1. IrNi₄ (No. 87): HSE06 volume 11.9 Å³/atom
2. InGaAsSb (P4mm): SevenNet-0 (machine-learned potential) volume 26.9 Å³/atom
3. KRbAl2S4 (Pm): PBEsol (remark: doubtful: the cell and its end members may not have kept one structure) energy of mixing from RbAlS2 and KAlS2 in the Ama2 structure 0.462 meV/atom
4. Lu₂AsO₂ (No. 139): LDA volume 16.1 Å³/atom
5. SbInSe3 (P21/m): vdW-DF-cx (remark: doubtful: it includes the strain energy of another functional's geometry) formation energy -0.38 eV/atom
6. MnHgSeTe (No. 156): PET-OMat-S (machine-learned potential) (remark: not the ground state) volume 31.0 Å³/atom
7. LiMgZn₃Al (No. 160): vdW-DF (remark: doubtful) density of states within about 0.4 eV of the Fermi level 0.244 states/eV per atom
8. ZrVAs2 (P63mc): HSE06 (remark: not the ground state) volume 19.1 Å³/atom
9. HfZrMoPd (No. 99): r2SCAN density of states within about 0.2 eV of the Fermi level 0.630 states/eV per atom, mean Fermi velocity 4.139 10⁵ m/s, Drude plasma energy (mean over directions) 4.512 eV, Drude plasma energy (in the basal plane) 4.698 eV, Drude plasma energy (along c) 4.115 eV, resistivity times mean free path, ρλ (mean over directions) 12.43 10⁻¹⁶ Ω m²
10. InAl₄N₂As₃ (No. 119): r2SCAN lowest optical phonon at the zone centre (negative if imaginary) 49.91 cm⁻¹
11. MgZnS2 (I-42d): HISS volume 21.0 Å³/atom
12. ordered Sr₀.₅Ca₀.₅Se₂ (No. 13): r2SCAN+D4 calculated smallest direct gap 1.610 eV
13. In₃Al₂Sb₂As₃ (No. 160): OFR2 volume 28.4 Å³/atom
14. Pd2CuGa (P4/mmm): PBEsol lowest optical phonon at the zone centre (negative if imaginary) 116.3 cm⁻¹
15. ordered Ta₁.₅Nb₀.₅Mo (No. 123): PBEsol volume 16.7 Å³/atom
16. LiNbOsSn (No. 216): N12 bulk modulus 184 GPa
17. ScSbS₂ (No. 15): PBEsol volume 23.0 Å³/atom
18. TiNi₂B₂ (No. 139): SevenNet-l3i5 (machine-learned potential) formation energy -0.68 eV/atom
19. K₂InH₅ (No. 123): LDA (remark: doubtful: the gap is so narrow that the bands may be inverted) electron effective mass 0.38 m_e
20. HfPt3B (Pm-3m): r2SCAN density of states within about 0.2 eV of the Fermi level 0.726 states/eV per atom
21. ordered PtS₀.₅Se₁.₅ (No. 8), external pressure of 2 GPa: r2SCAN+D3(BJ) volume 19.3 Å³/atom
22. CuBSe2 (C2/m): r2SCAN+SOC density of states within about 0.4 eV of the Fermi level 0.215 states/eV per atom
23. Au₆Cu (No. 123): r2SCAN formation energy 0.04 eV/atom
24. Si₃GeSn₂ (No. 119): LDA elastic Debye temperature 360.5 K
25. TiCrRu₄Ir₂ (No. 65): revTPSS (remark: doubtful: it includes the strain energy of another functional's geometry) formation energy -0.20 eV/atom
26. PbGeO₄ (No. 14): BEEF-vdW volume 11.3 Å³/atom
27. α-quartz SiO2 (P3221), -1% biaxial strain in the (0001) plane: PET-OMAD-S (machine-learned potential) mean lattice thermal conductivity at 300 K 6.178 W/(m K), lattice thermal conductivity across the c axis at 300 K 4.570 W/(m K), lattice thermal conductivity along the c axis at 300 K 9.394 W/(m K), mean lattice thermal conductivity at 300 K with a single isotope of each element 6.192 W/(m K) [measured: unstrained SiO2 (P3121): thermal conductivity 6.2 W/(m K) (in the basal plane, 295 K, beam-offset frequency-domain thermoreflectance); unstrained SiO2 (low quartz, P3121): thermal conductivity 10.4 W/(m K) (single crystal, along c, 298 K); unstrained SiO2 (quartz, P3121): thermal conductivity 7.69 W/(m K)]
28. Co₂IrSi₃ (No. 123), at the lattice parameters of Ru₂IrSi₃: LDA (VWN) density of states within about 0.2 eV of the Fermi level 0.988 states/eV per atom, spin polarisation near the Fermi level -29.58 %, largest spin moment on one atom 0.364 μB
29. Zn6GeO8 (Fm-3m): LDA volume 10.0 Å³/atom
30. NiAu (R-3m): EAM (force field) volume 14.3 Å³/atom
31. CdZn₅SSe₅ (No. 6): r2SCAN mean distance from the Cd site to its 4 nearest neighbours 2.592 Å
32. Cd₃MgSeTe₃ (No. 25): PET-OMAD-S (machine-learned potential) formation energy -0.53 eV/atom